Calculated properties

With rev-vdW-DF2, we obtain for 3R-molybdenum disulfide (+1.5% strain applied along the [11$\bar{2}$0] axis) a volume of 18 Å³ per atom. Experimentally, unstrained MoS2 (R3m) has a volume of 17.73 Å³/atom (diffraction). Calculations on rhombohedral InTi$_2$N in R$\bar{3}$m, No. 166 (lattice parameters set to Hf$_2$InN values) with r²SCAN (remark: without LO-TO splitting) yield a highest zone-center phonon of 510 cm⁻¹. With r²SCAN, we obtain for K2SeS in P63mc (+1.5% biaxial strain in the (0001) plane) a strain normal to the (0001) plane of -1.170 %. With HSE, we obtain for BAlAs2 in Pmm2 (+3% biaxial strain in the (001) plane, other dimensions held) (remark: without LO-TO splitting) a highest zone-center phonon of 611 cm⁻¹. With CAM-B3LYP, we obtain for orthorhombic titanium orthosilicate in Cmmm, No. 65 a calculated smallest direct gap of 5.873 eV. With HSE, we obtain for rhombohedral Zn$_3$Cd$_2$S$_2$Te$_3$ in R3m, No. 160 (+2.4% biaxial strain parallel to (0001)) a volume of 28 Å³ per atom. Calculations on cubic AgNi$_3$ in Pm$\bar{3}$m, No. 221 (lattice parameters set to Ni$_3$In values) with r²SCAN yield a calculated band gap of 0.0 eV. Calculations on orthorhombic K$_2$Cs$_2$H$_3$Br in Pmmm, No. 47 with r²SCAN (remark: doubtful: the cell and its end members may not have kept one structure) yield an energy of mixing from Cs4H3Br and K4H3Br in the Pmmm structure of 39.95 meV/atom. Calculations on trigonal Al$_2$Ga$_2$N$_3$P in P3m1, No. 156 (+1.6% strain applied along the [1$\bar{1}$00] axis) with MGGAC yield a density of states within about 0.2 eV of the Fermi level of 0.031 states/eV per atom. With BLYP, we obtain for monoclinic Y$_6$C$_2$NO$_3$ in C2/m, No. 12 a volume of 16 Å³ per atom. With r²SCAN+D3(BJ), we obtain for triclinic As$_3$PO$_4$F$_4$ in P1, No. 1 a bulk modulus of 14 GPa. With PBE0, we obtain for rhombohedral HgSnS$_2$ in R3m, No. 160 a calculated band gap of 1.8 eV. Calculations on orthorhombic AlIn$_4$PAs$_4$ in Imm2, No. 44 with PET-OMat-S (machine-learned potential) yield a formation energy of -0.3 eV per atom. With GGA-PBEsol, we obtain for TlSe-type thallium indium ditelluride a volume of 31 Å³ per atom. Experiment gives TlInTe2 (I4/mcm) a volume of 32.28 Å³/atom (diffraction). With HISS, we obtain for Cu2SiO3 in Cmc21 a calculated smallest direct gap of 3.698 eV. Calculations on orthorhombic MgCa$_2$Te$_3$ in Cmcm, No. 63 with LDA (remark: doubtful: it includes the strain energy of another functional's geometry) yield an energy of mixing from MgTe and CaTe in the P63mc structure of 28.98 meV/atom. With GGA-PBEsol, we obtain for cubic PdPt$_3$ in Pm$\bar{3}$m, No. 221 a Drude plasma energy (mean over directions) of 7.759 eV, a resistivity times mean free path, ρλ (mean over directions) of 4.056 10⁻¹⁶ Ω m², a Poisson's ratio (Hill average) of 0.378, a longitudinal speed of sound in a polycrystal of 4.342 km/s, a transverse speed of sound in a polycrystal of 1.926 km/s and an elastic Debye temperature of 263.1 K. With r²SCAN, we obtain for tetragonal MgAs$_2$ in I4$_1$22, No. 98 a hole mass (harmonic mean over directions) of 0.327 m_e. Calculations on orthorhombic MgHg$_2$Te$_3$ in Imm2, No. 44 with GGA-PBEsol yield a shear modulus (Hill average) of 12.93 GPa, a Young's modulus (Hill average) of 34.99 GPa, a Poisson's ratio (Hill average) of 0.353, a longitudinal speed of sound in a polycrystal of 2.942 km/s and a transverse speed of sound in a polycrystal of 1.404 km/s. Calculations on rhombohedral LaCsTeSe in R3m, No. 160 with GGA-PBEsol yield an elastic constant C33 of 53.36 GPa, an elastic constant C44 of 15.55 GPa, a Poisson's ratio (Hill average) of 0.280, a longitudinal speed of sound in a polycrystal of 3.115 km/s, a transverse speed of sound in a polycrystal of 1.721 km/s and an elastic Debye temperature of 169.5 K. With PBEsol+D3(BJ), we obtain for Na3SrCa2AsSb2 in Amm2 a hole mass (harmonic mean over directions) of 0.249 m_e and an energy of mixing from Na3Sr3AsSb2 and Na3Ca3AsSb2 in the P-62m structure of 1.046 meV/atom. Calculations on tetragonal ZnSr$_2$Ba in P4/mmm, No. 123 with GGA-PBEsol yield an elastic constant C13 of 9.08 GPa, an elastic constant C33 of 25.44 GPa, an elastic constant C44 of 11.25 GPa, a Drude plasma energy (mean over directions) of 3.222 eV, a Drude plasma energy (in the basal plane) of 3.209 eV and a Drude plasma energy (along c) of 3.248 eV. Calculations on triclinic ZrTeSe$_2$S$_2$ in P$\bar{1}$, No. 2 with r²SCAN+D3(BJ) yield a hole mass (harmonic mean over directions) of 0.216 m_e. Calculations on tetragonal NbTa$_3$Pt$_4$ in I4/mmm, No. 139 with PET-MAD-S 1.6 (machine-learned potential) yield a lowest optical phonon at the zone centre (negative if imaginary) of 65.46 cm⁻¹.